DFT results

tetragonal calcium titanium trioxide perovskite
functional: MACE-MPA-0 (machine-learned potential)
cell volume per atom: 11.5 Å³/atom
experiment: volume 11.76 Å³/atom (298 K, diffraction)

PbCdSeTe (P-4m2, #115)
functional: DFT (r2SCAN)
cell volume per atom: 37.6 Å³/atom

WSb2 (I4/mcm)
functional: rev-vdW-DF2
cell volume per atom: 21.9 Å³/atom

C17H15NO4 (P1, #1), -1% isotropic strain within the (001) plane
functional: r2SCAN+D3(BJ)
cell volume per atom: 9.2 Å³/atom
experiment: unstrained C17H15NO4 (P1): volume 10.02 Å³/atom (293 K, diffraction)

Mg2Sc2Li (I4/mmm, #139)
functional: PET-OMat-S (machine-learned potential)
cell volume per atom: 22.3 Å³/atom

Gd3In5O12 (Ia-3d, #230)
functional: DFT (r2SCAN)
cell volume per atom: 14.0 Å³/atom

Ta2TiWCo8 (P-4m2, #115)
functional: MACE-MPA-0 (machine-learned potential)
cell volume per atom: 12.5 Å³/atom

Si6H12N3OP (R3m, #160)
functional: MACE-MPA-0+D3(BJ) (machine-learned potential)
remark: doubtful: it relaxed to a cell whose proportions differ from the given one's by over 8%
cell volume per atom: 11.7 Å³/atom